First-principles data

PBE gives a substitutional In impurity at the Si site (In_Si) in GeSiN2O (Cm) (1 out of 6) a total spin moment per cell of 1 Bohr magnetons and a maximum site-projected spin moment of 0.163 Bohr magnetons.

RPBE gives a Zr3CN2(10-10) slab (P-3m1) (slab thickness = 8.5 Å) an electronic DOS in a window of about ±0.2 eV centered on the Fermi energy of 0.319 states/eV per atom.

r2SCAN predicts that a neutral O monovacancy (V_O) (next to 1 Nb, 1 Ru and 1 Ti) in TiRu2NbO8 (titanium ruthenium niobium oxide) (Cmmm) (24-atom supercell, elemental reference states) has a ΔE_f of 4.37 eV.

PBE+SOC predicts that In3Sb (indium antimonide) (Pmm2) has an electronic DOS in a window of about ±0.4 eV centered on the Fermi energy of 0.429 states/eV per atom.

PBEsol gives an intermetallic MgIn(110) slab (P4/mmm) (slab thickness = 4.6 Å) a workfunction of 3.83 eV.

RPBE predicts that the (100) surface plane of BaFe2S4 (barium iron sulfide) (I4/m) (slab thickness = 10.9 Å) (remark: doubtful) has a workfunction of 4.34 eV.

optB88-vdW predicts that neutral antisite Hf on the Ta sublattice (Hf_Ta) in HfTaSe4 (hafnium tantalum selenide) (P-3m1) (24-atom supercell, elemental reference states) (remark: doubtful) has a ΔE_f of -1.87 eV.

CHGNet 0.3.0 (machine-learned potential) gives CoNiF4 (cobalt nickel fluoride) (Cmmm) a lowest zone-center optical phonon frequency (negative if imaginary) of 59.05 cm⁻¹.

PBEsol predicts that an In3PAsSb(11-20) slab (P3m1) (slab thickness = 8.7 Å) has an EA of 3.98 eV.

TPSS predicts that ordered AlSb0.5As0.5 (P-4m2) has a volume per atom of 26.4 A^3/atom.

PBE predicts that a substitutional Cu impurity at the Ge site (Cu_Ge) in MoGeSi (I4mm) (x_Cu = 20%) has an electronic DOS in a window of about ±0.4 eV centered on the Fermi energy of 0.432 states/eV per atom.

r2SCAN predicts that an ordered Mg0.25Cd0.75S(010) slab (P21/m) (slab thickness = 9.5 Å) (remark: doubtful: it includes the strain energy of another functional's geometry) has a surface energy γ of 0.84 J m⁻².

GW (G0W0@PBE) gives ordered Sn0.25Si0.25Ge0.5O2 (P2) a calculated electronic band gap of 4.16 eV.

PBE predicts that M-YTaO4 (C2/c) has a cell parameter a of 7.029 Å, a length of lattice vector b of 11.07 Å, a lattice parameter c of 5.095 Å and a β (conventional cell) of 130.6 °. Measurements on it find b = 10.922 Å (powder X-ray diffraction, on the paper's own axes).

MACE-MPA-0 (machine-learned potential) predicts that Cs2Se3 (Cmc21) has a volume per atom of 41.5 A^3/atom. When it is measured, the volume is 37.86 Å³/atom (diffraction).

r2SCAN predicts that the (100) surface of Cd5S2Se2Te (I-4m2) (4.3 Å film) has a surface energy γ of 0.31 J m⁻².

vdW-DF-cx gives a substitutional Bi impurity at the Te site (Bi_Te) in a sheet of Sc2Se2Te (1 out of 7) a workfunction of 5.78 eV.

r²SCAN+rVV10 predicts that TiMoS4 (P-6m2) (remark: doubtful) has an electronic DOS in a window of about ±0.4 eV centered on the Fermi energy of 0.177 states/eV per atom.

SevenNet-0 (machine-learned potential) gives neutral antisite In on the Cu sublattice (In_Cu) in Cu2InScO4 (copper indium scandium oxide) (P-3m1) (32-atom supercell, elemental reference states) a ΔE_f of -0.20 eV.

PBEsol predicts that a substitutional S impurity at the C site (S_C) (site 3 of 3) in Hf3Nb2C5 (hafnium niobium carbide) (C2/m) (1 out of 15) (remark: doubtful: it relaxed to a cell whose proportions differ from the given one's by over 8%) has an electronic DOS in a window of about ±0.4 eV centered on the Fermi energy of 0.271 states/eV per atom.

PET-OMat-S (machine-learned potential) gives the (11-20) surface of MgSnAs2 (R3m) (8.6 Å film) a surface energy γ of 0.46 J m⁻².

HSE06@PBE predicts that an ordered MgS0.5Se0.5(11-20) slab (R3m) (slab thickness = 6.2 Å) has an EA of 2.96 eV.

PBE gives a neutral Al interstitial in zinc-blende AlAs (F-43m) (32-atom cell, As-rich) a ΔE_f of 4.60 eV.

HSE06@PBE gives the (010) surface of InAlPAs (Cc) (4.1 Å film) an EA of 3.39 eV.

HSE06@PBE predicts that a scheelite-type NaReO4(001) slab (slab thickness = 5.8 Å) has an EA of 3.80 eV.

PBE gives a neutral In monovacancy (V_In) (site 2 of 2) in Sc3In2AlN6 (scandium indium aluminum nitride) (P3m1) (36-atom supercell, elemental reference states) a ΔE_f of 6.05 eV.

PBEsol predicts that ordered Mg0.75Zn0.25SiN2 (R-3m) has a hole conductivity effective mass (directional harmonic mean) of 0.914 m0.

PBEsol predicts that a tr3-CaSi2(10-11) slab (slab thickness = 9.7 Å) has a workfunction of 3.95 eV.

PBE gives a neutral Sc monovacancy (V_Sc) (site 3 of 3) in ordered YSc1.5In0.5N3 (Pm) (supercell size: 36 atoms) a mean radial shift ⟨Δr⟩ of the defect's first neighbours (negative if inward) of 0.274 Å and a maximum atomic displacement in the host lattice of 0.395 Å.

PBEsol predicts that a film with its surfaces parallel to the (100) planes of intermetallic CoNiCu (~12 Å thick ({0001} of the parent hexagonal lattice)) has a workfunction of 5.31 eV.

PBE predicts that a Ta3Ge2Si4(001) slab (C222) (slab thickness = 20.0 Å) has a surface energy γ of 2.34 J m⁻².

r2SCAN predicts that ordered Si0.5Ge1.5N2O (P1) has an alloy formation enthalpy from the Cmc21 parent compounds Ge2N2O and Si2N2O of 1.954 meV atom⁻¹.